Computed values

| compound | space group | system | theory | remark | maximum zone-center phonon frequency (no LO-TO splitting) [cm-1] | lab value |
|---|---|---|---|---|---|---|
| rhombohedral AlGa$_{4}$InN$_{6}$ | #146 | - | DFT (PBEsol) | without LO-TO splitting | 702 | - |
| rhombohedral AsI$_{6}$Li$_{2}$Tl | #148 | - | DFT (PBEsol) | without LO-TO splitting | 253 | - |
| hexagonal C$_{2}$CdGaNb$_{4}$ | #187 | - | PET-MAD-S 1.6 (machine-learned potential) | without LO-TO splitting | 607 | - |
| CaLaAuSSe2 | Cmcm | - | DFT (PBEsol) | without LO-TO splitting | 236 | - |
| monoclinic HfO2 | P21/c | -2.25% biaxial strain in the (001) plane | DFT (PBEsol) | without LO-TO splitting | 813 | unstrained HfO2 (P21/c): highest zone-centre phonon 773 cm⁻¹ (Raman scattering) |
| tetragonal GeHfNbTi | #99 | - | hybrid DFT (HSE06) | without LO-TO splitting | 262 | - |
| rhombohedral C$_{5}$Ta$_{3}$W$_{2}$ | #166 | - | PET-OMAD-S (machine-learned potential) | without LO-TO splitting | 708 | - |
| monoclinic C$_{2}$H$_{2}$N$_{6}$O$_{4}$ | #14 | under 2 GPa pressure | HSE06+D3(BJ) | without LO-TO splitting | 3231 | - |
| orthorhombic RhC$_{4}$N$_{2}$H$_{4}$Br$_{2}$ | #65 | - | rVV10 | without LO-TO splitting | 3178 | - |
| rhombohedral IrRh$_{4}$ | #166 | - | PET-OMat-S (machine-learned potential) | without LO-TO splitting | 227 | - |
| tetragonal AlCCuFe$_{2}$ | #123 | - | DFT (LDA) | without LO-TO splitting | 739 | - |
| rhombohedral Co$_{2}$Ni$_{3}$Pt$_{2}$ | #166 | - | DFT (PBEsol) | without LO-TO splitting | 280 | - |